{"compound": "CrTiV3N5", "space_group": "Imm2", "method": "PBE", "bulk elastic modulus [GPa]": 322}
{"compound": "rhombohedral MgPb6Ge7O21", "space_group": "#148", "method": "r2SCAN+rVV10", "crystal density [g/cm^3]": 7.03, "energy relative to the most stable decomposition products [meV/atom]": -5, "cohesive energy per atom [eV/atom]": 4.89}
{"compound": "beta-Pd2As", "method": "r2SCAN+rVV10", "bulk elastic modulus [GPa]": 162}
{"compound": "hexagonal ordered Cs0.5Na0.5AgTe", "space_group": "#187", "method": "HSE06", "calculated energy gap [eV]": 1.07}
{"compound": "orthorhombic ZnAuCa", "space_group": "#62", "method": "r2SCAN", "bulk elastic modulus [GPa]": 67}
{"compound": "LaPd2Al3", "space_group": "P6/mmm", "method": "r2SCAN", "average volume per atom [Å^3/atom]": 18.6, "experiment": "volume 18.51 Å³/atom (diffraction)"}
{"compound": "orthorhombic FeCo2S6", "space_group": "#58", "method": "PBE", "average volume per atom [Å^3/atom]": 14.1}
{"compound": "tetragonal SnCu2Br2F4", "space_group": "#139", "method": "r2SCAN+rVV10", "heat of formation [eV/atom]": -1.58}
{"compound": "SrGd2Al2O7", "space_group": "I4/mmm", "method": "r2SCAN", "crystal density [g/cm^3]": 6.96, "energy relative to the most stable decomposition products [meV/atom]": -20, "cohesive energy per atom [eV/atom]": 6.59}
{"compound": "tetragonal Cu2LiRbS3", "space_group": "#131", "method": "r2SCAN", "total magnetic moment per atom [μ_B/atom]": 0.00}
{"compound": "trigonal Ag2PS3", "space_group": "#149", "method": "r2SCAN+D4", "total magnetic moment per atom [μ_B/atom]": 0.00}
{"compound": "tetragonal AgI", "space_group": "#139", "method": "HSE06", "calculated energy gap [eV]": 1.13, "experiment": "AgI (phase not stated): band gap 2.8 eV (direct)"}
{"compound": "tetragonal SnKO2F", "space_group": "#123", "method": "r2SCAN", "average volume per atom [Å^3/atom]": 13.8}
{"compound": "BaSbBr", "space_group": "Pnma", "method": "r2SCAN", "average volume per atom [Å^3/atom]": 36.2}
{"compound": "KCoO2", "space_group": "P4/nmm", "method": "r2SCAN", "crystal density [g/cm^3]": 3.81, "cohesive energy per atom [eV/atom]": 4.28, "experiment": "density 3.65 g/cm³ (tetragonal, powder, directly measured, not X-ray density)"}
{"compound": "PdSe2Cl6", "space_group": "C2/c", "method": "r2SCAN+rVV10", "total magnetic moment per atom [μ_B/atom]": 0.00}
{"compound": "CaCo2O4", "space_group": "Fd-3m", "method": "r2SCAN+U", "bulk elastic modulus [GPa]": 190}
{"compound": "L12 Ni3Fe", "method": "PBE", "crystal density [g/cm^3]": 8.65, "energy relative to the most stable decomposition products [meV/atom]": -56, "cohesive energy per atom [eV/atom]": 4.89, "electronic DOS g(EF) [per eV per atom]": 0.80}
{"compound": "trigonal PdCoLiF6", "space_group": "#163", "method": "PBE", "total magnetic moment per atom [μ_B/atom]": 0.00}
{"compound": "orthorhombic PbO", "space_group": "#62", "method": "r2SCAN+rVV10", "heat of formation [eV/atom]": -1.24, "experiment": "PbO (red, P4/nmm): formation enthalpy -218.99 kJ/mol (298 K)"}
{"compound": "monoclinic Co2ClF5", "space_group": "#5", "method": "r2SCAN", "average volume per atom [Å^3/atom]": 13.6}
{"compound": "triclinic NiMnO6H6", "space_group": "#1", "method": "r2SCAN+U+rVV10", "heat of formation [eV/atom]": -1.28}
{"compound": "tetragonal Ni2TaSi2", "space_group": "#139", "method": "r2SCAN", "average volume per atom [Å^3/atom]": 12.7}
{"compound": "tetragonal Sn2Mn2MgSr", "space_group": "#129", "method": "r2SCAN", "average volume per atom [Å^3/atom]": 26.0}